Experimentally, Sb2Te3 (R-3m) has a volume of 31.24 Å³/atom (diffraction). At the rev-vdW-DF2 level, tellurantimony (Sb2Te3) shows a volume of 32.7 A^3/atom.
According to PET-OMAD-S (machine-learned potential), hexagonal Sb3 Te4 [#176] has a volume of 31.3 A^3/atom.
At the rev-vdW-DF2 level, rhombohedral S1 Sb4 Se3 Te2 [#160] ((0001) plane strained biaxially by -1%) shows a volume of 28.0 A^3/atom.
At the GGA-PBEsol level, orthorhombic Co12 Ta1 Ti3 [#71] (at p = 4.5 GPa) shows a volume of 11.2 A^3/atom.